## NaRb2TlF6 [R-3], -0.75% equibiaxial strain in (0001)
GGA-PBEsol results
volume: 17.0 Å³ per atom

## BaGa3Al [I4mm]
HSE results
volume: 22.8 Å³ per atom

## ordered MnCdS0.5Se1.5 [R3m]
SevenNet-l3i5 (machine-learned potential) results
remark: not the ground state
volume: 21.3 Å³ per atom

## CaGeO3 perovskite [Pnma]
GGA-PBEsol results
volume: 10.4 Å³ per atom
experiment: volume = 10.32 Å³/atom (diffraction)

## HgSc4As4Se [R3m]
SCAN+rVV10 results
volume: 28.2 Å³ per atom

## MgIn2SiO6 [R-3]
PBE0 results
volume: 10.2 Å³ per atom

## MnZn3N [P4/mmm]
GGA-PBEsol results
volume: 12.7 Å³ per atom

## CaAgGeSi2 [I4mm]
GGA-PBEsol results
volume: 19.2 Å³ per atom

## HfZrMoRh [F-43m]
GGA-PBEsol results
volume: 17.2 Å³ per atom

## Pd5GeP [P4/mmm]
r²SCAN results
volume: 14.9 Å³ per atom

## GaPbO3 [P-31m]
GGA-PBEsol results
volume: 15.9 Å³ per atom

## ordered In0.6Ga0.4As0.8Sb0.2 [R3m], pressure: 3 GPa
GGA-PBEsol results
volume: 25.9 Å³ per atom

## TiNb2N3 [P63mc]
PET-OMAD-S (machine-learned potential) results
volume: 12.6 Å³ per atom

## SrZnCdGeSi [C2]
SOGGA results
volume: 20.7 Å³ per atom

## HfSb2 [I4/mmm]
HSE results
volume: 22.5 Å³ per atom
experiment: HfSb2 (Pnnm): volume = 24.00 Å³/atom (diffraction)

## TiTaCo2Si2 [Amm2]
HSE results
volume: 12.9 Å³ per atom